Calculated properties

[r2SCAN-L] tetragonal TiNi2SiGe (I4mm, tetragonal), 1 + 1 superlattice (remark: doubtful: it includes the strain energy of another functional's geometry): formation energy = -0.44 eV per atom
[SOGGA] orthorhombic TaPd3 (Pmmn, orthorhombic): formation energy = -0.51 eV per atom; vs experiment: TaPd3 (I4/mmm): formation enthalpy = -144.4 kJ/mol, or -0.3742 eV/atom (direct synthesis calorimetry at 1473 K)
[PBEsol] tetragonal Hf4GaSn (P4/mcc, tetragonal), 1 + 1 superlattice: formation energy = -0.39 eV per atom
[rev-vdW-DF2] gallium selenide, atomically thin sheet: formation energy = -0.54 eV per atom
[PET-OMat-S (machine-learned potential)] tetragonal HfTiPd6 (P4/mmm, tetragonal), 2 + 2 superlattice: formation energy = -0.76 eV per atom
[LDA] monoclinic Ca2Sn4Se3S3 (P2/c, monoclinic), 2 + 2 superlattice: formation energy = -1.03 eV per atom
[mBEEF] VCoNiSi3 (R3m) (remark: doubtful: it includes the strain energy of another functional's geometry): formation energy = -0.40 eV per atom
[r2SCAN] orthorhombic CoCuF4 (Cmmm, orthorhombic), 1 + 1 superlattice: formation energy = -2.04 eV per atom
[PBEsol] MnCoZn2 (P4/mmm): formation energy = 0.00 eV per atom
[r2SCAN] tetragonal Co2PtPdCuSi (P-4m2, tetragonal), 2 + 2 superlattice (remark: doubtful: it includes the strain energy of another functional's geometry): formation energy = 0.03 eV per atom
[r2SCAN] tetragonal Na2Sr2ZnHgBi2 (P-4m2, tetragonal), 2 + 2 superlattice: formation energy = -0.60 eV per atom
[SCAN+rVV10] hexagonal Cu6InSn (P-6m2, hexagonal), 1 + 1 superlattice (remark: doubtful: it includes the strain energy of another functional's geometry): formation energy = -0.01 eV per atom
[revTPSS] tetragonal Cd4S2SeTe (I-4, tetragonal) (remark: doubtful: it includes the strain energy of another functional's geometry): formation energy = -0.50 eV per atom
[SOGGA] rhombohedral Mo4C3 (R-3m, rhombohedral) (remark: doubtful: it includes the strain energy of another functional's geometry): formation energy = -0.02 eV per atom
[PBEsol] D03-ordered triiron aluminide: formation energy = -0.19 eV per atom; vs experiment: formation enthalpy = -78 kJ/mol (assessed experimental data)
[PBEsol] monoclinic In2Cu5Ir5 (P2/c, monoclinic), 2 + 2 superlattice: formation energy = 0.25 eV per atom
[SCAN] tetragonal BaLaLuO2 (P4/mmm, tetragonal), 1 + 1 superlattice (remark: doubtful: it includes the strain energy of another functional's geometry): formation energy = -2.48 eV per atom
[PBEsol] rhombohedral Ba3PtAu8 (R-3m, rhombohedral): formation energy = -0.52 eV per atom
[MACE-MPA-0 (machine-learned potential)] monoclinic MoWPt4Pd4 (P2/m, monoclinic), 1 + 1 superlattice: formation energy = -0.22 eV per atom
[r2SCAN] Ag2Ga (Cmcm): formation energy = 0.01 eV per atom
[vdW-DF2] monoclinic BaSrAg4Pd2 (C2/m, monoclinic), 2 + 2 superlattice (remark: doubtful: it includes the strain energy of another functional's geometry): formation energy = -0.41 eV per atom
[PBEsol] tetragonal Mg2Cd2CoCu3 (P4/mmm, tetragonal), 2 + 2 superlattice: formation energy = 0.07 eV per atom
[PBEsol] orthorhombic Ag2AsPSe2 (Pmn21, orthorhombic), 2 + 2 superlattice: formation energy = -0.02 eV per atom
[PBEsol] LuCuSi (P63/mmc): formation energy = -0.67 eV per atom
[PBEsol] cubic LiIrNiGa (F-43m, cubic): formation energy = -0.35 eV per atom
[PBEsol] orthorhombic LaSc3As2P2 (Cmm2, orthorhombic), 2 + 2 superlattice: formation energy = -1.42 eV per atom
[r2SCAN] orthorhombic VSnO4 (Cmmm, orthorhombic), 1 + 1 superlattice: formation energy = -2.21 eV per atom
[r2SCAN] tetragonal Ti4NiPt (P4/nmm, tetragonal), 2 + 2 superlattice: formation energy = -0.52 eV per atom
[HSE06] TaCo2Al (Fm-3m): formation energy = -0.57 eV per atom
[MACE-MPA-0 (machine-learned potential)] WPt2Pd2 (C2/m): formation energy = -0.22 eV per atom
[rMS-RPBEl] orthorhombic NbVC2 (Pmmn, orthorhombic), 2 + 2 superlattice: formation energy = -0.49 eV per atom
[r2SCAN+D3(BJ)] orthorhombic LaZrScSi (Amm2, orthorhombic), 1 + 1 superlattice (remark: doubtful: it includes the strain energy of another functional's geometry): formation energy = -0.47 eV per atom